- trirutile-type NiTa2O6, ferromagnetic (001) sheets with alternating magnetization: LDA atomic volume 11 Å^3/atom; vs lab value: NiTa2O6 (P42/mnm): volume = 11.33 Å³/atom (diffraction)